First-principles data

| Crystal | Symmetry | Case | Functional | Result | experiment |
|---|---|---|---|---|---|
| Ag2SiTe4Zn | I-4, tetragonal | - | B1WC | calculated smallest direct gap 1.587 eV | - |
| Pt2Si2TiZr | P-4m2, tetragonal | -1.5% biaxial strain parallel to (001) | sX-LDA | calculated smallest direct gap 1.153 eV; energy relative to the unstrained cell 5.995 meV/atom; mean in-plane stress, positive in tension -3.484 GPa | - |
| CuInO3SSr2 | P4/nmm, tetragonal | - | DSH | calculated smallest direct gap 3.016 eV | band gap 2.29 eV (powder, diffuse reflectance) |
| Mg6O3SSe2 | P1, triclinic | +1% biaxial strain parallel to (100) | DFT (PBEsol) | calculated smallest direct gap 1.651 eV | - |
| B3KS5 | P1, triclinic | - | DD-PBE0 | calculated smallest direct gap 4.417 eV | - |
| CdTe4Zn3 | P-4m2, tetragonal | - | hybrid DFT (HSE06) | calculated smallest direct gap 1.908 eV | - |
| KNaNb2O6 | R3m, rhombohedral | - | DFT (r2SCAN) | calculated smallest direct gap 2.769 eV | - |
| CsKMg4P4Rb2 | I4mm, tetragonal | (100) biaxial strain, ε∥ = +2%, ε⊥ = 0 | hybrid DFT (HSE06) | calculated smallest direct gap 2.110 eV | - |